[SevenNet-l3i5 (machine-learned potential)] Sr2CN2F2 (P-3m1), -1% uniaxial strain along [1-100]: energy relative to the unstrained cell = 0.351 meV/atom, uniaxial stress, positive in tension = -0.642 GPa
[hybrid DFT (HSE06)] Sr6S5Se (C2/m), (001) biaxial strain, ε = +1.5%: longest distance from Se to its first shell of neighbours = 3.108 Å, strain normal to the (001) plane = -1.134 %
[PET-OMat-S (machine-learned potential)] SrAg4P2 (R-3m): shear modulus (Hill average) = 21.74 GPa, Young's modulus (Hill average) = 58.80 GPa, elastic constant C11 = 117.2 GPa, elastic constant C12 = 63.66 GPa, elastic constant C13 = 37.19 GPa, elastic constant C33 = 96.93 GPa
[DFT-PBEsol] La2TaNbO8 (Cm): shear modulus (Hill average) = 61.16 GPa, Young's modulus (Hill average) = 158.8 GPa, highest zone-centre vibration of the computed cell = 803.6 cm⁻¹, energy of mixing from LaTaO4 and LaNbO4 in the Cmc21 structure = 0.393 meV/atom, Poisson's ratio (Hill average) = 0.298, longitudinal speed of sound in a polycrystal = 5.515 km/s
[hybrid DFT (HSE06)] Ca3Cu2Zn2P4 (P-3m1): energy of formation = -0.90 eV/atom
[DFT (r2SCAN)] rutile-type IrO2, -1% axial strain in the [100] direction: lattice constant c = 3.164 Å, density = 11.71 g/cm³, mean distance to the nearest neighbour = 1.957 Å, shortest distance from O to its first shell of neighbours = 1.957 Å, longest distance from O to its first shell of neighbours = 1.993 Å, mean transverse strain = 0.425 %; vs measured: unstrained IrO2 (P42/mnm): a = 4.498, c = 3.154 Å (powder, X-ray diffraction peak positions); unstrained IrO2 (tetragonal, P42/mnm): density = 11.7 g/cm³ (298 K)
[DFT-PBEsol] In3Al4P4As3 (R3m): computed band gap = 0.82 eV
[r2SCAN+D3(BJ)-ATM] Na2Li2SrP2 (R-3m): energy of formation = -0.85 eV/atom
[HSE03] TaIn2 (P4/mmm): density of states within about 0.4 eV of the Fermi level = 0.354 states/eV per atom
[DFT-PBEsol] BaPdAlSi2 (I4mm): energy of formation = -0.54 eV/atom
[DFT (r2SCAN)] ZnTiO3 (Cmc21): lattice constant a = 3.020 Å, lattice constant b = 13.71 Å, lattice constant c = 5.093 Å, density = 5.080 g/cm³, mean distance to the nearest neighbour = 1.890 Å; vs measured: ZnTiO3 (R-3): density = 5.12 g/cm³ (298 K)
[DFT-PBEsol] MgSnBi2 (I-42d): shear modulus (Hill average) = 10.87 GPa, Young's modulus (Hill average) = 29.41 GPa, elastic constant C11 = 41.96 GPa, elastic constant C12 = 28.89 GPa, elastic constant C13 = 28.52 GPa, elastic constant C33 = 43.60 GPa